Sc5N4 (space group C2/m, #12), spin-orbit: if heavy by r²SCAN => ρph(300 K) along the best-conducting direction (r2SCAN, SOC-corrected where applicable) 12.49 μΩ·cm, ρ_max/ρ_min over directions (r2SCAN, SOC-corrected where applicable) 3.72, phonon-limited electrical resistivity at 77 K from the Ziman formula 0.61 μΩ·cm, temperature coefficient of the phonon-limited resistivity at 300 K (r2SCAN, with any spin-orbit correction) 0.511 % per K, Drude momentum relaxation time of electrons at 300 K in r2SCAN, with any spin-orbit coupling correction included 27.7 fs, Drude plasma frequency from r2SCAN, SOC-corrected where applicable 3.09 eV
α-CaAlF5 (space group C2/c, #15) by the Bethe-Salpeter equation (on r²SCAN's bands) => Eb^BSE (lowest singlet exciton) 1.797 eV, E(S1) − E(T1) 232.0 meV, polarization-maximized oscillator strength of the lowest bright excitonic transition 6.9 per nm³, total oscillator strength density of the lowest-lying bright exciton 2.31 per nm³, E(first non-dark singlet) − E(S1) 291 meV, first bright exciton energy above S1 291 meV
PbCu2FeSe4 (space group I-42m, #121) by HSE => computed energy gap 0.0 eV
Mo3Se3Br (space group R-3, #148), temperature: 300 by Boltzmann equation in PET-OMat, on a structure that the potential relaxed and DFT didn't (remark: without scattering by electrons or spins; metallic, and in good metals electrons carry most of the heat; the lattice part leaves out scattering by electrons, so may be too high) => BTE-calculated LTC along the b axis at 300 K using a machine-learning force field (MLFF) 3.60 W m-1 K-1, c-axis κ_lat at 300 K from Boltzmann transport with a machine-learned force field 4.00 W m-1 K-1
Ca2NiWO6 (space group P2_1/c, #14) by r²SCAN+U, at 300 K with vibrations => r2SCAN+U volume at 300 K including vibrational effects 11.63 Å³ per atom [lab value: volume 11.50 Å³/atom (diffraction)]
TiWTc (space group Cmcm, #63) by r²SCAN => shear elastic modulus 127 GPa, Young's modulus 326 GPa
NbMo5 (space group Cmmm, #65) by rev-vdW-DF2 => formation energy per atom -0.1 eV atom⁻¹
Fe6Ge5 (space group C2/m, #12), (201)-oriented surface by r²SCAN => γ_surf 1.3 J/m^2
SrZnB2O5 (space group C2, #5), (001)-oriented surface by r²SCAN => IP 4.6 eV
Hf2ZrN (space group P63/mmc), (10-10) surface by r²SCAN => work function φ 3.7 eV
GdCr3(BO3)4 (space group R32) by r²SCAN => shear elastic modulus 74 GPa, Young's modulus 197 GPa
Ag6Zn7 (space group R-3m, #166), (20-25)-oriented surface by r²SCAN => γ_surf 1.1 J/m^2
Cu2ZnGeTeS3 (space group Cm), temperature: 900, carriers: electrons, doping: 19 by phonons at Γ and the response to a field (r²SCAN+rVV10) => ε_static as supplied to AMSET 12.0, effective PO phonon energy ħω_PO 33 meV
LiBC4N4 (space group P-43m, #215) by r²SCAN+rVV10 => mean atomic volume 16 Å³ per atom
ordered NiGe0.125Si0.875 (space group P-1, #2) by r²SCAN => absolute ratio of negative- to positive-Grüneisen mode contributions to thermal expansion at 300 K, calculated with r²SCAN 0.00 %, direction-averaged CLTE at 300 K (full QHA with r2SCAN) 10.1 ppm/°C
Ni2MnSi (space group Fm-3m), (311) surface by r²SCAN (remark: perhaps lowered by a distortion) => γ_surf 1.9 J/m^2